Q: What does scalar-relativistic ωB97M-V give for the Na + Au system (two neutral atoms in free space) (lowest state found, E(AB) − E(A) − E(B)) (remark: not checked against measurements)?
A: The interatomic potential energy U(r) at r = 0.6 Å is 723.5 eV, the interatomic potential energy U(r) at r = 0.7 Å is 426.3 eV, the interatomic potential energy U(r) at r = 0.8 Å is 261.6 eV, the interatomic potential energy U(r) at r = 0.9 Å is 165.1 eV, the interatomic potential energy U(r) at r = 1 Å is 106.2 eV and the interatomic potential energy U(r) at r = 1.1 Å is 68.92 eV.

Q: What does ωB97M-V//ωB97X-D3(BJ) give for the abstraction reaction Ga(CH$_3$)$_3$ + Cl → Ga(CH$_2$)(CH$_3$)$_2$ + HCl in the gas phase?
A: The Eckart tunnelling factor κ at 100 °C for the highest TS is 1, the Eckart tunnelling factor κ at 200 °C for the highest TS is 1, the Eckart tunnelling factor κ at 300 °C for the highest TS is 1 and the Eckart tunnelling factor κ at 400 °C for the highest TS is 1.

Q: What does B2GP-PLYP-D3(BJ)//ωB97X-D3(BJ) give for the capture of a free electron by vapor-phase TaCl$_5$(NH$_3$) with dissociation to TaCl$_5$⁻ + NH$_3$ (remark: not checked against measurements)?
A: The 0 K thermochemical threshold energy is -1.23 eV.

Task: estimate the rev-vdW-DF2 result for Mg ad-cluster of 6 atoms on Si(111) with full H termination, one H to each top Si atom (most stable configuration found, no reaction with the surface) (remark: the same calculation in r2SCAN+rVV10 missed its lab check; a larger cell may hold a lower, longer shape; rests on an intact structure that is metastable against reacting with the surface).
Answer: E_(N−1) + E$_1$ − E$_N$ (adsorbed clusters and isolated adatom) 0.53 eV and fragmentation energy into adsorbed clusters of 4 and 2 atoms 0.75 eV

Task: estimate the LAK on r2SCAN geometries result for an O atom (bonded to 2 In and 2 Ga; 2.92 Å from the defect) at an O vacancy holding one H (charge -1; as H on metal; the missing O was bonded to 3 Ga; nearest metals Ga at 1.4 Å, Zn at 2.0 Å, Ga at 2.3 Å, Zn at 3.0 Å and Ga at 3.2 Å) in non-crystalline In–Ga–Zn oxide with [In]:[Ga]:[Zn] = 1:2:1 (remark: such values missed their lab check; a learned potential made the glass; metals trap two of the electrons, and in HSE06 such forms are almost never as stable as charge +1).
Answer: ¹⁷O quadrupolar coupling constant C_Q 2.17 MHz

Q: What does HISS give for a Si dangling bond (backed by two Si and one O) with B in place of the Si near the interface of La-doped HfO2/SiO2 on Si(001) (0.4 Å into the Si from interface 4, the lower (001) face of Si against SiO2) (remark: one site in one model; shallow levels aren't counted)?
A: The thermodynamically stable charge state across the entire band gap of Si is 0.00 e.

Q: What does r2SCAN ΔSCF on r2SCAN+rVV10 geometries give for a surface Hf atom (bonded to 6 O, and to Cl of the adsorbate; 3.3 Å below the adsorbate-free surface's top heavy atom; one of 2 alike) beside intact adsorbed ZrCl4 on HfO$_2$ (amorphous, 6.7 surface OH per nm²) (adsorbed at a surface density of 0.84 × 10¹⁴ per cm²) (remark: its lab check passed, but had no case like this; one small patch, and a learned potential made the glass; a bond of the surface opens; less sure for a transition metal in a compound)?
A: The Hf 4f7/2 core-level shift with respect to the substrate line is 0.17 eV, the Hf 4f7/2 XPS shift due to initial-state effects, measured from the substrate's own peak is 0.18 eV and the final-state term of ΔE$_B$(Hf 4f7/2) relative to the substrate peak is -0.01 eV.

Measurements on Ir1 Mg3 (P63/mmc) find a = 4.549, c = 8.229 Å (diffraction).
Q: What does r2SCAN meta-GGA give for Ir1 Mg3 (No. 194)?
A: The unit-cell parameter a is 4.550 Å and the c lattice constant is 8.208 Å.

Q: What does r2SCAN+rVV10 give for the reaction Si-CH3 + HF → Si-F + CH4 of one molecule with one Si-CH3 bond in Si$_{22}$C$_{22}$O$_{33}$H$_{66}$ supercell representing low-k OSG (SiCOH) with one terminal methyl per Si (saddle-point configuration for scission of one 1.84 Å bond selected as typical, 3 O and 1 C on the attacked Si, 3 H and 1 Si on the outgoing C, whose other bonds start at 110°, 111° and 113° to it) (remark: the glass is a bond-switching model)?
A: The net Bader charge of the silicon atom under attack is 3.20 e, the atoms-in-molecules (AIM) net charge of the leaving carbon is -0.70 e, the Bader charge of the fluorine from the molecule is -0.80 e and the Bader effective charge of the H atom that undergoes transfer is 0.46 e.

Task: estimate the ωB97M-V//ωB97X-D3(BJ) result for gaseous ZnEt2(NHMe2) (name: (dimethylamine)diethylzinc) (remark: not checked against measurements; the ion is at best metastable; a dipole-bound anion wouldn't show in this basis).
Answer: AEA to a weakly bound anionic complex of fragments -0.71 eV

Task: estimate the r2SCAN on r2SCAN+rVV10 geometries result for a C atom (in C7H11HfN; bonded to H, 2 C and Hf; one of 5 alike) of the adsorbed product of the step O-H* + O-Hf(C5H5)(NMe2)2* → (O)2Hf(C5H5)(NMe2)* + HNMe2 (earlier: HfCp(NMe2)3 binds at O-H and loses NMe2 as HNMe2) on SiO$_2$ (amorphous, 4.1 surface OH per nm²) (adsorbed at a surface density of 0.69 × 10¹⁴ per cm²) (remark: one small patch, and a learned potential made the glass; the surface is metastable, as it has a lower form; the product may have lower forms).
Answer: ground-state Bader charge of C -0.25 e, Bader charge on C in the core-hole state, including the charge of the hole -1.28 e, number of electrons gained by the adsorbate on core-hole formation from Bader analysis, which overestimates the charge transfer 0.16 and spread of the C 1s initial-state shifts across like atoms (highest minus lowest) 0.16 eV

Task: estimate the HSE06 hybrid DFT result for a tungsten–vacancy defect pair (W$_\text{In}$–V$_\text{In}$) in IGZO (InGaZnO$_4$) (No. 10) (Ga and Zn ordered in rows, charge +2, spin 1, on the In site with 6 O at a mean 2.19 Å and the In site with 6 O at a mean 2.19 Å, about C2 symmetry, nucleus: Zn with 5 O at 1.95 to 2.18 Å, 2.04 Å from the atom with the most spin, mean of 2 alike).
Answer: C$_Q$(⁶⁷Zn) 8.88 MHz, quadrupolar asymmetry parameter η$_Q$ 0.43, net spin within the atom's Voronoi cell 0.011 electrons, N$_s$↑ − N$_s$↓ in the atom's PAW sphere -0.005 electrons, net p-electron spin within the atom's projector augmented-wave sphere -0.004 electrons and d-orbital spin population in the atom's PAW sphere 0.019 electrons

Q: What does harmonic transition-state theory on r2SCAN+rVV10//rev-vdW-DF2 give for the reaction Mo(CH3C(CH2)(CH3)N)((CH3)3CN)(N(CH3)2)2* → Mo((CH3)3CN)(N(CH3)2)2* + CH3C(CH2)(CH3)N* on Si-terminated tetragonal MoSi2(112) (remark: the same calculation in rev-vdW-DF2 missed its lab check on barriers; the barrier may be far too high, as the path may not begin at the reactant's lowest pose)?
A: The log10(k$_f$/s⁻¹) at 200 °C is -4.0, the log10(k$_f$/s⁻¹) at 300 °C is -1.2 and the log10(k$_f$/s⁻¹) at 400 °C is 0.8.

Q: What does ωB97M-V//ωB97X-D3(BJ) give for the gas-phase dissociation AlH2Ph⁺ → AlH2⁺ + Ph (remark: not checked against measurements)?
A: The reaction energy for dissociation at 0 K is 2.10 eV.

Task: estimate the r2SCAN-D4//ωB97X-D3(BJ) result for gaseous AsI (name: arsenic monoiodide) (remark: not checked against measurements; probably a little low, as the bonds to iodine come out too short).
Answer: vertical electron affinity EA_v 1.31 eV and anion vertical electron detachment energy (VEDE) 1.46 eV

Q: What does optB88-vdW//rev-vdW-DF2 give for the reaction Ru(acac)* → Ru(CH3C(O)CC(CH3)O)* + H* on Ru/Si-terminated CsCl-type RuSi(110) (acac: acetylacetonate) (remark: the same calculation in rev-vdW-DF2 missed its lab check; the barrier may be too low, as DFT didn't follow the whole path)?
A: The E$_{TS}$ − E$_{IS}$, with the adsorbed reactant as initial state is 1.03 eV.

Task: estimate the ωB97X-D3(BJ) result for the reactant complex of the gas-phase reaction Ru(C6H6) + Si(OH)3(Si(OH)3) → Ru(Si(OH)3)2(C6H6) (triplet; second reactant: a molecular model of an oxygen vacancy, which is an Si-Si bond; surface modeled: silica).
Answer: scissile Si–Si bond distance 2.33 Å, Mayer BO for the Si-Si bond that undergoes cleavage 0.86, Ru–Si distance for the shorter bond formed in the reaction 2.86 Å, Ru-Si Mayer index, shorter of the reaction's new bonds 0.15, Ru-Si distance, longer of the reaction's new bonds 3.31 Å and ruthenium–silicon Mayer bond order for the longer bond formed during the reaction 0.06

Q: What does GGA-PBEsol give for the Al adatom on Al/Ti-terminated Cmmm Al2Ti(010) (ideal cut, lowest-energy termination, with the a axis shorter than b) (remark: not checked against measurements)?
A: The effective formation energy, measured from the perfectly stoichiometric bulk crystal at 300 °C is 0.95 eV.

Task: estimate the HSE06 on r2SCAN+rVV10 geometries result for ilmenite-type CdSnO3 (stress-free) (remark: not checked against measurements; the ilmenite-type cell's phonons weren't tested).
Answer: ΔE vs. perovskite -110.3 meV per formula unit

Task: estimate the HSE06 (relaxed in HSE06) result for interstitial H in amorphous In-Ga-Zn-O with an In:Ga:Zn atomic ratio of 2:3:1 (per-site values, averaged) (remark: a learned potential made the glass; probably too shallow; leaves out levels buried in the valence band, so may be too shallow).
Answer: occupied H single-particle level referenced to the conduction band edge, charge -1 -2.23 eV

Q: What does PBE0-D3(BJ) give for the gas-phase reaction Hf(NMe2)3(NEtMe) → Hf(NMe2)2(NEtMe) + NMe2 (remark: not checked against measurements)?
A: The reaction enthalpy for bond cleavage at 298 K is 377.8 kJ/mol and the reaction entropy ΔS$_r$ (298 K, 1 bar) is 201 J/(mol K).

Experiment gives Co (phase not stated) a work function of 5 eV (typical literature value).
Task: estimate the r2SCAN+rVV10 on rescaled PBEsol geometries result for the (11-28) surface plane of cobalt (Co) (No. 194) (non-reconstructed, misoriented from the (0001) plane) (remark: not checked against measurements).
Answer: E$_{vac}$ − E$_F$ 4.47 eV

Task: estimate the r2SCAN meta-GGA result for a Zn atom (neighbours O at 1.99, 2.08, 2.13 and 2.23 Å; H at 1.74 Å; nearest metal In at 3.02 Å; 1.74 Å from the defect) at an O vacancy holding one H (charge 0; as H on metal; the missing O was bonded to 1 In and 3 Zn; nearest metals Zn at 1.7 Å, In at 1.9 Å, Zn at 2.1 Å, Zn at 2.6 Å and Zn at 3.5 Å) in non-crystalline In–Ga–Zn oxide with [In]:[Ga]:[Zn] = 1:1:2 (remark: not checked against measurements; a learned potential made the glass; it may ionize in a larger cell; the isotropic part lacks core polarization; this form is never the stable one in HSE06).
Answer: isotropic value of the ⁶⁷Zn hyperfine A tensor 68.1 MHz, principal ⁶⁷Zn HFCC (smallest in magnitude) 65.0 MHz, principal value of A(⁶⁷Zn) with the second-largest magnitude 65.8 MHz and principal ⁶⁷Zn hyperfine coupling constant of largest magnitude 73.6 MHz

Task: estimate the ωB97M-V/SMD//B3LYP-D4 result for the reaction of the SiGe model cluster Ge(SiH$_3$)(OH)$_2$-SiH$_3$ with OH⁻ and N(CH$_3$)$_4$⁺ in water that breaks the Ge–Si bond (1 M pre-complexed etchant, +3 explicit H2O, associative route) (remark: this method missed its lab check; the change with temperature is unreliable; ωB97M-V's barriers for Ge and SiGe are far above those from measured etch rates).
Answer: activation free energy at 80 °C (largest rise from the reactants or any earlier minimum) 78.5 kJ/mol and log10 k (Eyring, per bond, k in s⁻¹, 80 °C, 1 M preassociated etchant) 1.3